First-principles data

Cd$_{2}$Mg$_{2}$S$_{3}$Se (space group #65) was studied in PBEsol+D3(BJ), where its B$_{0}$ equals 86 GPa.

orthorhombic zinc silicon nitride (space group #33) (+0.5% biaxial strain in the (001) plane) was studied in r2SCAN, where its longest Si bond length in the first coordination shell equals 1.756 angstrom and its lattice strain perpendicular to the (001) planes equals -0.220 %.

TiHfPb$_{2}$O$_{6}$ (space group #25) (-0.75% uniaxial strain along [010]) was studied in PBE, where its strain energy equals 0.418 meV/atom and its applied uniaxial stress (σ > 0 for tension) equals -1.252 GPa.

As measured, Rh (Fm-3m) has a C44 of 184 GPa (fcc, 300 K), a Poisson's ratio of 0.26 (fcc), a longitudinal speed of sound of 6194 m/s, or 6.194 km/s (fcc), a transverse speed of sound of 3.64 km/s and a Debye temperature of 480 K (0 K). Within rSCAN, metallic rhodium (Rh) is found to have a C44 of 195.4 GPa, a ν$_{H}$ of 0.260, a longitudinal sound velocity v$_{l}$ (polycrystalline) of 6.329 km s⁻¹, a polycrystalline shear wave velocity of 3.602 km s⁻¹ and a θ$_{D}$ from the mean sound velocity of 497.8 K.

TaLaCa$_{2}$N$_{4}$ (space group #119) was studied in WC (remark: doubtful: it includes the strain energy of another functional's geometry), where its ΔE$_{f}$ equals -1.5 eV per atom.

Al$_{3}$PAs$_{2}$ (space group #9) was studied in mBJ, where its reciprocal of the direction-averaged inverse hole effective mass equals 0.351 m₀.

Within PBE, SiWO$_{4}$ (space group #65) is found to have a ΔE$_{f}$ of -2.1 eV per atom.

In the lab, HfN (Fm-3m) shows a density of 14 g/cm³ (theoretical density). HfN (space group F-43m) was studied in PBE, where its mass density equals 10.71 g cm⁻³, its mean nearest-neighbour (NN) spacing equals 2.132 angstrom, its cell length a equals 4.925 angstrom and its minimum distance from Hf to any other atom equals 2.132 angstrom.

Experimentally, HfS2 (P-3m1) has a bulk modulus of 31.9 GPa. 1T-hafnium(IV) sulfide was studied in PET-OMAD-S+D3(BJ) (machine-learned potential), where its B$_{0}$ equals 50 GPa.

PtTeSe (space group #156) was studied in LDA (remark: doubtful: it includes the strain energy of another functional's geometry), where its ΔE$_{f}$ equals -0.4 eV per atom.

Measurements on unstrained IrLaSi3 (I4mm) find a = 4.282, c = 9.838 Å (diffraction). IrLaSi$_{3}$ (space group #107) (-1.5% biaxial strain in the (110) plane) was studied in r2SCAN, where its cell length a equals 4.283 angstrom, its c equals 9.720 angstrom, its mass density equals 7.741 g cm⁻³, its mean nearest-neighbour (NN) spacing equals 2.522 angstrom, its minimum distance from Si to its nearest neighbors equals 2.366 angstrom and its longest Si bond length in the first coordination shell equals 2.583 angstrom.

Within EAM (force field), Ni$_{5}$Pd$_{2}$ (space group #71) is found to have a polycrystalline shear modulus in the Voigt-Reuss-Hill approximation of 55.76 GPa, a Hill Young's modulus E$_{H}$ of 149.0 GPa, a ν$_{H}$ of 0.336, a longitudinal sound velocity v$_{l}$ (polycrystalline) of 4.794 km s⁻¹, a polycrystalline shear wave velocity of 2.381 km s⁻¹ and a θ$_{D}$ from the mean sound velocity of 345.5 K.

Ba2Zr2N3F3 (space group P4mm) (-1.5% biaxial strain in the (001) plane) was studied in PET-OMAD-S (machine-learned potential), where its cell volume per atom equals 16 Å^3/atom.

Experiment gives SnS (orthorhombic, Pnma) a smallest direct gap of 1.3 eV (bulk). rock-salt SnS (space group Fm-3m) was studied in LDA (VWN)+SOC, where its calculated smallest valence-to-conduction band gap at the same k-point equals 0.157 eV.

As measured, NbO2 (P42/mnm) has a density of 5.9 g/cm³ (rutile type) and a = 4.846, c = 3.031 Å (rutile, high-temperature form). Within PBE, rutile niobium(IV) oxide (space group #136) is found to have a mass density of 5.769 g cm⁻³, a mean nearest-neighbour (NN) spacing of 2.031 angstrom, a cell length a of 4.962 angstrom, a c of 2.920 angstrom and a mean Nb-site bond distance (CN = 6) of 2.062 angstrom.

AlSc$_{2}$N$_{3}$ (space group #139) was studied in PBE, where its cell length a equals 3.125 angstrom, its c equals 13.07 angstrom, its mass density equals 4.135 g cm⁻³, its mean nearest-neighbour (NN) spacing equals 2.103 angstrom, its minimum distance from Al to its nearest neighbors equals 2.083 angstrom and its longest Al bond length in the first coordination shell equals 2.210 angstrom.

Within PBE, BaPbTi2O6 (space group P4/mmm) is found to have a calculated band-gap energy of 1.8 eV.

γ-titanium monoaluminide (-2% uniaxial strain along [100]) was studied in MACE-MPA-0 (machine-learned potential) (remark: without LO-TO splitting), where its top zone-centre optical mode equals 267 1/cm.

InSc$_{3}$N$_{4}$ (space group #166) (+0.8% uniaxial strain along [0001]) was studied in WC, where its CBM effective mass equals 0.40 m₀.

Within SevenNet-l3i5 (machine-learned potential), Ba2SrZr3O9 (space group Amm2) is found to have a ΔE$_{f}$ of -3.2 eV per atom.

Within PBEsol, ZnMgO$_{2}$ (space group #8) (Cm order with 50% unlike pairs) is found to have a cell volume per atom of 12 Å^3/atom.

HfWS$_{2}$Te$_{2}$ (space group #187) was studied in rev-vdW-DF2, where its mass density equals 8.060 g cm⁻³, its mean nearest-neighbour (NN) spacing equals 2.651 angstrom, its cell length a equals 3.521 angstrom, its c equals 13.08 angstrom and its mean Hf-site bond distance (CN = 6) equals 2.566 angstrom.

Within PET-MAD-S 1.6+D3(BJ) (machine-learned potential), B3 zinc monoxide (+1.6% uniaxial strain along [111], other dimensions held) is found to have a strain energy of 2.164 meV/atom and an applied uniaxial stress (σ > 0 for tension) of 3.748 GPa.

Within SCAN, NbKSe$_{3}$ (space group #160) is found to have a reciprocal of the direction-averaged inverse hole effective mass of 0.523 m₀.